{"compound": "InBiO2", "space_group": "P63/mmc", "system": "-2.4% biaxial strain in the (11-20) plane", "method": "DFT (PBEsol)", "volume [Å³ per atom]": 16.3}
{"compound": "Be1 Hg1 S4 Zn2", "space_group": "R3m", "method": "DFT-LDA", "volume [Å³ per atom]": 18.7}
{"compound": "Bi1 Cu2 O4 Y1", "space_group": "P-3m1", "system": "superlattice with 1/1 periodicity", "method": "r2SCAN meta-GGA", "volume [Å³ per atom]": 16.2}
{"compound": "Cd1 Cl6 Mg3 Zn2", "space_group": "C2/m", "method": "PET-OMat-S (machine-learned potential)", "volume [Å³ per atom]": 29.7}
{"compound": "K2CdSnS4", "space_group": "I-4", "method": "r²SCAN+D3(BJ)-ATM", "volume [Å³ per atom]": 28.1}
{"compound": "Li1 Pd5", "space_group": "Cmmm", "method": "HSE06 hybrid DFT", "volume [Å³ per atom]": 14.5}
{"compound": "hcp barium", "method": "r²SCAN-L", "volume [Å³ per atom]": 64.5, "experiment": "Ba (Im-3m): volume = 62.50 Å³/atom (5 K, diffraction)"}
{"compound": "C6 Si5 W1", "space_group": "P3m1", "method": "MS-PBEl", "volume [Å³ per atom]": 10.9}
{"compound": "ordered Ni2Ge0.5Si0.5", "space_group": "P4mm", "method": "r²SCAN+rVV10", "volume [Å³ per atom]": 11.6}
{"compound": "Mg2 Pb1 Se1 Sn1 Te3", "space_group": "Pm", "method": "r²SCAN+rVV10", "volume [Å³ per atom]": 32.9}
{"compound": "Fr2NbOF5", "space_group": "I4mm", "system": "-3% uniaxial strain along [100]", "method": "r²SCAN+rVV10", "volume [Å³ per atom]": 21.7}
{"compound": "Hf2 Mn1 Rh1", "space_group": "P4/mmm", "method": "PET-OMat-S (machine-learned potential)", "volume [Å³ per atom]": 16.5}